Simulation summary

## Pb₂ZrTiO₆ in P4mm
DD-r²SCANH with spin-orbit coupling results
calculated band gap: 3.69 eV

## CuMg₂InSe₄ in I4̄2m
HSE results
calculated band gap: 1.90 eV

## Mg(IO3)2·H2O in P21/c
r²SCAN0 results
calculated band gap: 6.41 eV

## Li₂Se₂ in P1̄
r²SCAN results
calculated band gap: 0.93 eV

## Ba₃SrZn₂W₂O₁₂ in R3m
HSE results
calculated band gap: 4.59 eV

## Cu₂CdSiTe₂S₂ in Fmm2
HSE results
calculated band gap: 1.19 eV

## Y4GeTe3 in Cmmm
r²SCAN results
calculated band gap: 0.00 eV

## Ba₂Bi in I4/mmm
r²SCAN+rVV10 results
calculated band gap: 0.00 eV

## CdAs₂ in I4₁22
G0W0 with spin-orbit coupling results
calculated band gap: 0.94 eV
experiment: band gap = 1.0 eV (298 K)

## YNi3ZnAl in P2/m
r²SCAN results
calculated band gap: 0.00 eV

## Ca₁₀InNb₅O₂₄ in P1
G0W0 with spin-orbit coupling results
calculated band gap: 5.23 eV

## Ag₂InBS₄ in I4̄
HSE results
calculated band gap: 2.20 eV

## AgCuHgSnS₄ in I4̄
HSE results
calculated band gap: 0.76 eV

## ZnSiAsP in I2₁2₁2₁
HSEsol results
calculated band gap: 1.73 eV

## AgZn₂InS₄ in I4̄2m
DD-r²SCANH with spin-orbit coupling results
calculated band gap: 2.58 eV
experiment: Ag0.5In0.5ZnS2 (alloy): optical gap = 1.95 eV (solid solution of ZnS and AgInS2)

## wurtzite-derived Mg₂SbN₃ in Cmc2₁
HSE results
calculated band gap: 2.70 eV

## Tl₂GeS₃ in P1̄
HSE results
calculated band gap: 2.19 eV
experiment: band gap = 2.3 eV

## Li₅Fe₇O₁₂ in C2
r²SCAN+U results
calculated band gap: 1.25 eV

## Sn4GeTe4Se in R3m
HSE results
calculated band gap: 0.44 eV

## LuCuS₂ in P3m1
DD-r²SCANH with spin-orbit coupling results
calculated band gap: 2.53 eV

## chalcopyrite CuAlTe₂
HSE results
calculated band gap: 2.27 eV
experiment: band gap = 2.06 eV (chalcopyrite, 300 K)

## BaGd₂S₄ in Pnma
r²SCAN results
calculated band gap: 2.18 eV

## Ca₂Al₃O₆F in P1̄
HSE results
calculated band gap: 6.35 eV

## K₂Ca₂Si₂O₇ in C2/m
HSE results
calculated band gap: 5.24 eV

## Na5AsSe4Br2 in Amm2
HSE results
calculated band gap: 2.18 eV

## Sc₂Sn₂O₇ in P2₁/c
G0W0 with spin-orbit coupling results
calculated band gap: 4.80 eV

## α-Na2PtO3 in C2/c
HSE results
calculated band gap: 3.21 eV

## Hg₂SnSiP₄ in I4̄
HSE results
calculated band gap: 1.17 eV

## BaCd2P2 in P-3m1
HSE results
calculated band gap: 1.49 eV
experiment: band gap = 1.46 eV (powder, photoluminescence)

## Cd₃Al₂Ge₃O₁₂ garnet
HSE results
calculated band gap: 4.17 eV

## MgZn₂Se₃ in Imm2
DD-RSH-CAM with spin-orbit coupling results
calculated band gap: 3.41 eV

## Zn₂SiTe₄ in I4̄
r²SCAN results
calculated band gap: 1.31 eV